cadmium titanate in No. 62, uniaxially strained by -0.8% along [001]; GW (G0W0@PBE); calculated smallest valence-to-conduction band gap at the same k-point: 3.673 eV; median ħω of optical transitions: 6.915 eV [observed: unstrained CdTiO3 (Pnma): band gap 2.8 eV (powder, diffuse reflectance)]
C8H32N4O16P4 in I-4, at 2 GPa; DD-r2SCANH; calculated smallest valence-to-conduction band gap at the same k-point: 10.21 eV
CuInSn₂O₆ in No. 146, uniaxially strained by -4.5% along [0001]; DFT-HSE06 (remark: doubtful); calculated smallest valence-to-conduction band gap at the same k-point: 0.449 eV
cubic PbTiO3 in Pm-3m; DFT-HSE06; calculated smallest valence-to-conduction band gap at the same k-point: 2.751 eV; median ħω of optical transitions: 6.625 eV
Pb₂SnS₂Te in No. 156; AM05; calculated smallest valence-to-conduction band gap at the same k-point: 0.245 eV
B-tantalum pentoxide, uniaxially strained by -3% along [100]; evGW@r2SCAN; calculated smallest valence-to-conduction band gap at the same k-point: 5.713 eV [observed: unstrained Ta2O5 (Amm2): band gap 4.0 eV (powder, diffuse reflectance)]
K₅AgO₂Se in No. 123, uniaxially strained by +1% along [001]; DFT-r2SCAN; calculated smallest valence-to-conduction band gap at the same k-point: 1.938 eV
α-selenium dioxide; r2SCAN+rVV10; calculated smallest valence-to-conduction band gap at the same k-point: 4.206 eV
SiS2-type beryllium iodide; HSE06@PBE; calculated smallest valence-to-conduction band gap at the same k-point: 4.998 eV
CSe2 in Pbcn; HSE06+D3; calculated smallest valence-to-conduction band gap at the same k-point: 3.143 eV; harmonic mean of the directional hole effective masses: 0.935 m₀
CH₇N₃O₃ in No. 14; r2SCAN+D3(BJ); calculated smallest valence-to-conduction band gap at the same k-point: 3.991 eV
CH₈N₄O₄Se in No. 2, at the lattice parameters of CH₈N₄O₄S; HSEsol; calculated smallest valence-to-conduction band gap at the same k-point: 6.019 eV